DFT results

- orthorhombic K₂NaSb [Cmcm]: HSE06 hybrid DFT atomic volume 39.6 Å3/atom
- alpha-B₃LaO₆: r2SCAN meta-GGA atomic volume 10.6 Å3/atom [experimental value: volume = 10.60 Å³/atom (diffraction)]
- monoclinic BaO₆SrTi₂ [Cm]: HSE06 hybrid DFT theoretical minimum direct energy gap 3.97 eV [experimental value: BaO6SrTi2 (alloy, Pm-3m): smallest direct gap = 3.96 eV (film, optical transmittance)]
- monoclinic KO₁₂Th₂V₃ [C2/c]: r2SCAN meta-GGA theoretical density 5.35 g/cc, energy relative to competing phases -32 meV per atom, E_coh per atom 6.50 eV atom⁻¹
- CsC8 [P6/mmm]: linear response in r2SCAN λ 0.37
- rhombohedral HgIn₂Se₂ [R-3m]: r2SCAN+rVV10 formation enthalpy -0.43 eV atom⁻¹
- tetragonal N₂SrZr [P4/nmm]: r2SCAN meta-GGA electron effective mass 0.37 mₑ
- orthorhombic GaSc [Cmcm]: r2SCAN meta-GGA (remark: the magnetic order is undecided) max. atomic moment 0.10 μ_B, magnetic polarization J 0.06 T, unsigned degree of spin polarisation at E_F 24 %, energy gain of the FM state over the most stable alternative spin configuration 2 meV per magnetic atom
- orthorhombic CLiNS [Pmmn]: r2SCAN+rVV10 theoretical minimum direct energy gap 4.26 eV
- Hf(SO4)2·4H2O [Fddd]: r2SCAN+rVV10 formation enthalpy -1.60 eV atom⁻¹
- tetragonal As₄SiSr₄ [I-42m]: r2SCAN+rVV10 formation enthalpy -1.19 eV atom⁻¹
- K2LiCaAg [P4/nmm]: r2SCAN meta-GGA total magnetic moment per atom 0.00 μB per atom
- tetragonal H₂Li₂Pt [I4/mmm], wavelength: 633, thickness: 10: r2SCAN meta-GGA color coordinate a* -1, colour coordinate b* 4, chroma in the L*a*b* color space 4, fraction of incident solar radiation absorbed by a flat surface 37 %, visible light transmittance of a film 10 nm thick 82 %, width of the hyperbolic energy window 2.62 eV
- B2 LaMg [Pm-3m]: GGA-PBEsol Allen–Dynes logarithmic average frequency 9.9 meV, intrinsic London penetration depth 63 nm, ξ_clean 547 nm, product λ⟨ω²⟩ of EPC constant and mean square phonon frequency 89 meV²
- trigonal BrCs₂Nb₃Sn₅ [P-3m1]: r2SCAN meta-GGA formation enthalpy -0.38 eV atom⁻¹
- orthorhombic KO₄SnV [Cmcm]: r2SCAN+rVV10 formation enthalpy -2.19 eV atom⁻¹
- orthorhombic Rb₂S₂Zn [Ibam]: r2SCAN+rVV10 formation enthalpy -1.26 eV atom⁻¹
- tetragonal Au₅Cu [P4/mmm]: r2SCAN meta-GGA formation enthalpy -0.02 eV atom⁻¹
- BaIrN [P4/mmm]: PBE+D3 theoretical density 8.98 g/cc, Fermi-level density of states 0.31 per eV per atom
- cubic H₆NaRuY [F-43m]: DFT-LDA theoretical minimum direct energy gap 2.51 eV
- cubic AlF₆Lu [Pn-3]: HSE06 hybrid DFT theoretical electronic band gap 9.68 eV
- PtAlSi [F-43m]: r2SCAN meta-GGA atomic volume 16.2 Å3/atom
- monoclinic BO₂Tl [P2₁]: r2SCAN+rVV10 static ε_r 9.4
- monoclinic Cu₃KTe₂ [C2/m]: HSE06 with spin-orbit coupling E_g,dir − E_g (HSE06+SOC) 0.00 eV, HSE06 band gap reduction due to spin-orbit coupling 0.09 eV